DFT results

- IrAlS [Pmn21], on the lattice of IrGaS: DFT (r2SCAN) computed bandgap energy 0.75 eV
- Be3HgS4 [P-43m, cubic]: DFT (PBEsol) longitudinal sound velocity v_l (polycrystalline) 5.607 km/s, aggregate shear-wave velocity V_S 3.003 km/s, Debye temperature derived from elastic moduli 390.7 K
- Ag2HgSiS4 [I-42m]: WC E_form -0.35 eV per atom
- Zn3TaVO8 [Cmc21, orthorhombic]: DD-RSH-CAM+SOC computed bandgap energy 6.55 eV
- MgGa2Se4 [Fd-3m, cubic]: hybrid DFT (HSE06) computed lowest direct bandgap 1.583 eV; vs experimental value: MgGa2Se4 (defect chalcopyrite-like, tetragonal, I-4): band gap = 2.96 eV (powder, 300 K, UV-Vis-NIR diffuse reflectance)
- Sr2IrH5 [I4mm, tetragonal], +1.2% uniaxial strain along [001]: DFT-LDA computed lowest direct bandgap 0.741 eV
- Mg5ZnO6 [P-4m2, tetragonal], at 3 GPa: DFT (r2SCAN) atomic volume 14.0 Å³ per atom
- HgGePAs [I212121, orthorhombic]: DFT-LDA atomic volume 23.3 Å³ per atom
- ScAgGa [P-6m2]: PET-MAD-S 1.6 (machine-learned potential) polycrystalline shear modulus in the Voigt-Reuss-Hill approximation 45.12 GPa, Hill-averaged Young's modulus 115.3 GPa, C11 183.5 GPa, C12 75.75 GPa, C13 43.30 GPa, C33 116.0 GPa
- Pd2Ge [P4/nmm, tetragonal]: DFT-LDA atomic volume 14.8 Å³ per atom
- AlS [P63/mmc, hexagonal], at 1.5 GPa: DFT-LDA (remark: without LO-TO splitting) highest-frequency Γ mode without LO–TO splitting 516 cm⁻¹
- Y4SnN2S [P-6m2, hexagonal]: DFT (r2SCAN) 300 K lattice-scattering resistivity in the basal plane 24.89 μΩ cm, 300 K lattice-scattering resistivity along c 364.7 μΩ cm, electron-phonon coupling constant λ 0.347, electron mean free path at 300 K 6.516 nm